Computed values

DFT-r2SCAN run on Ba4SbTe2F (I4/mmm) finished: c33 = 50.92 GPa, c44 = 11.83 GPa, Hill-averaged Poisson ratio = 0.241, aggregate compressional wave velocity VP = 3.197 km/s, polycrystalline transverse sound velocity = 1.867 km/s, Debye temperature ΘD from the average sound velocity = 178.9 K
r2SCAN+D3(BJ) run on hexagonal InSe (P63mc, #186) finished: c33 = 32.06 GPa, c44 = 8.90 GPa, Hill-averaged Poisson ratio = 0.265
DFT-r2SCAN run on tetragonal Hf8Ru3Pt (P4/mmm, #123) finished: c33 = 217.2 GPa, c44 = 78.72 GPa, Hill-averaged Poisson ratio = 0.294, aggregate compressional wave velocity VP = 4.246 km/s, polycrystalline transverse sound velocity = 2.295 km/s, Debye temperature ΘD from the average sound velocity = 287.6 K
DFT-HSE06 run on rhombohedral TaNb2W4Mo (R-3m, #166) finished: c33 = 412.7 GPa, c44 = 121.4 GPa, Hill-averaged Poisson ratio = 0.343, aggregate compressional wave velocity VP = 5.095 km/s, polycrystalline transverse sound velocity = 2.491 km/s, Debye temperature ΘD from the average sound velocity = 327.9 K
DFT-PBEsol run on tetragonal Rb5AgO2Te (P4/mmm, #123) finished: c33 = 47.04 GPa, c44 = 6.44 GPa, Hill-averaged Poisson ratio = 0.308, aggregate compressional wave velocity VP = 2.991 km/s, polycrystalline transverse sound velocity = 1.576 km/s, Debye temperature ΘD from the average sound velocity = 163.1 K
SG4 run on tetragonal LiHg2TlTe4 (I-42m, #121) finished: c33 = 41.09 GPa, c44 = 13.86 GPa, Hill-averaged Poisson ratio = 0.347, aggregate compressional wave velocity VP = 2.537 km/s, polycrystalline transverse sound velocity = 1.228 km/s, Debye temperature ΘD from the average sound velocity = 127.0 K
DFT-HSE06 run on tetragonal Cs2ScI5 (P4/mmm, #123) finished: c33 = 29.67 GPa, c44 = 1.69 GPa, Hill-averaged Poisson ratio = 0.312, aggregate compressional wave velocity VP = 1.782 km/s, polycrystalline transverse sound velocity = 0.932 km/s, Debye temperature ΘD from the average sound velocity = 83.28 K
vdW-DF-cx run on rhombohedral Au2TeBr6 (R-3, #148) finished: c33 = 32.35 GPa, c44 = 8.67 GPa, Hill-averaged Poisson ratio = 0.398
DFT-r2SCAN run on rhombohedral CoPdGeSi3 (R3m, #160) finished: c33 = 146.6 GPa, c44 = 50.95 GPa, Hill-averaged Poisson ratio = 0.384, aggregate compressional wave velocity VP = 5.647 km/s, polycrystalline transverse sound velocity = 2.450 km/s, Debye temperature ΘD from the average sound velocity = 337.0 K
DFT-r2SCAN run on Ta2RuGe2 (P4/mbm), on the lattice of Hf2RuGe2 finished: c33 = 209.2 GPa, c44 = 74.87 GPa, Hill-averaged Poisson ratio = 0.275, aggregate compressional wave velocity VP = 4.609 km/s, polycrystalline transverse sound velocity = 2.569 km/s, Debye temperature ΘD from the average sound velocity = 331.2 K
PBE0-1/3 run on rhombohedral ZnTe (R3m, #160) finished: c33 = 97.95 GPa, c44 = 21.08 GPa, Hill-averaged Poisson ratio = 0.285, aggregate compressional wave velocity VP = 3.859 km/s, polycrystalline transverse sound velocity = 2.115 km/s, Debye temperature ΘD from the average sound velocity = 229.1 K; vs experimental value: ZnTe (F-43m): Poisson's ratio = 0.3, longitudinal speed of sound = 3.8 km/s (298 K); ZnTe (zincblende, F-43m): Debye temperature = 223 K (from elastic constants, low-temperature limit)
DFT-HSE06 run on tetragonal CuInBr4 (I-4, #82) finished: c33 = 12.89 GPa, c44 = 6.25 GPa, Hill-averaged Poisson ratio = 0.139, aggregate compressional wave velocity VP = 1.487 km/s, polycrystalline transverse sound velocity = 0.963 km/s, Debye temperature ΘD from the average sound velocity = 96.03 K
DFT-PBEsol run on Hf2CS MAX phase finished: c33 = 359.1 GPa, c44 = 166.9 GPa, Hill-averaged Poisson ratio = 0.214, aggregate compressional wave velocity VP = 5.726 km/s, polycrystalline transverse sound velocity = 3.454 km/s, Debye temperature ΘD from the average sound velocity = 466.8 K
DFT-PBEsol run on rhombohedral Ta5C4N (R-3m, #166) finished: c33 = 554.3 GPa, c44 = 244.0 GPa, Hill-averaged Poisson ratio = 0.245, aggregate compressional wave velocity VP = 6.489 km/s, polycrystalline transverse sound velocity = 3.773 km/s, Debye temperature ΘD from the average sound velocity = 562.7 K
DFT-r2SCAN run on rhombohedral BeCd3S2Se2 (R3m, #160) finished: c33 = 118.9 GPa, c44 = 15.26 GPa, Hill-averaged Poisson ratio = 0.363, aggregate compressional wave velocity VP = 4.152 km/s, polycrystalline transverse sound velocity = 1.925 km/s, Debye temperature ΘD from the average sound velocity = 223.3 K
DFT-PBEsol run on tetragonal Al4CN2Se (I-42m, #121) finished: c33 = 184.4 GPa, c44 = 118.0 GPa, Hill-averaged Poisson ratio = 0.254, aggregate compressional wave velocity VP = 8.461 km/s, polycrystalline transverse sound velocity = 4.862 km/s, Debye temperature ΘD from the average sound velocity = 681.0 K
DFT (LDA) run on tetragonal MgSnO2 (I4mm, #107) finished: c33 = 86.11 GPa, c44 = 11.26 GPa, Hill-averaged Poisson ratio = 0.346
r2SCAN+rVV10 run on trigonal Nb2Sn2S7Se (P3m1, #156) finished: c33 = 36.15 GPa, c44 = 11.41 GPa, Hill-averaged Poisson ratio = 0.232
DFT-PBEsol run on trigonal NaCaLuF6 (P3, #143) finished: c33 = 156.6 GPa, c44 = 50.60 GPa, Hill-averaged Poisson ratio = 0.272, aggregate compressional wave velocity VP = 5.272 km/s, polycrystalline transverse sound velocity = 2.952 km/s, Debye temperature ΘD from the average sound velocity = 429.4 K
DFT-r2SCAN run on tetragonal CuAlSiTe4 (I-4, #82) finished: c33 = 55.01 GPa, c44 = 32.60 GPa, Hill-averaged Poisson ratio = 0.247, aggregate compressional wave velocity VP = 3.593 km/s, polycrystalline transverse sound velocity = 2.082 km/s, Debye temperature ΘD from the average sound velocity = 222.0 K
DFT-HSE06 run on hexagonal CaRh3Si2 (P6/mmm, #191) finished: c33 = 334.2 GPa, c44 = 99.14 GPa, Hill-averaged Poisson ratio = 0.263, aggregate compressional wave velocity VP = 6.460 km/s, polycrystalline transverse sound velocity = 3.662 km/s, Debye temperature ΘD from the average sound velocity = 481.0 K
DFT-r2SCAN run on rhombohedral Ti2V2C3N (R-3m, #166) finished: c33 = 557.1 GPa, c44 = 222.0 GPa, Hill-averaged Poisson ratio = 0.212, aggregate compressional wave velocity VP = 10.30 km/s, polycrystalline transverse sound velocity = 6.231 km/s, Debye temperature ΘD from the average sound velocity = 974.0 K; vs experimental value: Ti2V2C3N (alloy, Fm-3m): Poisson's ratio = 0.2 (sound velocity)
DFT-r2SCAN run on tetragonal AuAg4 (I4/mmm, #139) finished: c33 = 136.6 GPa, c44 = 42.02 GPa, Hill-averaged Poisson ratio = 0.378, aggregate compressional wave velocity VP = 3.555 km/s, polycrystalline transverse sound velocity = 1.574 km/s, Debye temperature ΘD from the average sound velocity = 204.5 K
DFT-r2SCAN run on tetragonal Co8Li3ZnGe4 (I4/mmm, #139) finished: c33 = 188.2 GPa, c44 = 103.1 GPa, Hill-averaged Poisson ratio = 0.233, aggregate compressional wave velocity VP = 5.669 km/s, polycrystalline transverse sound velocity = 3.344 km/s, Debye temperature ΘD from the average sound velocity = 493.4 K
DFT-HSE06 run on tetragonal HfTaZr2Ge2 (P4mm, #99) finished: c33 = 313.1 GPa, c44 = 68.35 GPa, Hill-averaged Poisson ratio = 0.339, aggregate compressional wave velocity VP = 4.539 km/s, polycrystalline transverse sound velocity = 2.239 km/s, Debye temperature ΘD from the average sound velocity = 281.3 K
WC run on rhombohedral Na3LuCl6 (R-3, #148) finished: c33 = 35.41 GPa, c44 = 11.68 GPa, Hill-averaged Poisson ratio = 0.300, aggregate compressional wave velocity VP = 3.414 km/s, polycrystalline transverse sound velocity = 1.824 km/s, Debye temperature ΘD from the average sound velocity = 204.1 K
DFT-r2SCAN run on tetragonal CsAuBr2I (I4/mmm, #139) finished: c33 = 31.47 GPa, c44 = 1.11 GPa, Hill-averaged Poisson ratio = 0.349
rVV10 run on Nb2Pt2Se5Te3 (P3m1) finished: c33 = 34.17 GPa, c44 = 17.06 GPa, Hill-averaged Poisson ratio = 0.265
DFT-r2SCAN run on rhombohedral Mo3Ru2Cu3 (R32, #155) finished: c33 = 298.6 GPa, c44 = 67.87 GPa, Hill-averaged Poisson ratio = 0.344, aggregate compressional wave velocity VP = 5.649 km/s, polycrystalline transverse sound velocity = 2.752 km/s, Debye temperature ΘD from the average sound velocity = 383.4 K
DFT-r2SCAN run on tetragonal Ta7Cr (I4/mmm, #139), keeping the V7Cr lattice finished: c33 = 698.5 GPa, c44 = 115.8 GPa, Hill-averaged Poisson ratio = 0.394, aggregate compressional wave velocity VP = 5.692 km/s, polycrystalline transverse sound velocity = 2.377 km/s, Debye temperature ΘD from the average sound velocity = 340.6 K
BEEF-vdW run on rhombohedral WB2 (R-3m, #166) finished: c33 = 897.1 GPa, c44 = 284.5 GPa, Hill-averaged Poisson ratio = 0.184, aggregate compressional wave velocity VP = 7.356 km/s, polycrystalline transverse sound velocity = 4.575 km/s, Debye temperature ΘD from the average sound velocity = 705.6 K
DFT-PBEsol run on t-HfO2 finished: c33 = 321.6 GPa, c44 = 24.29 GPa, Hill-averaged Poisson ratio = 0.345; vs experimental value: HfO2 (phase not stated): Poisson's ratio = 0.2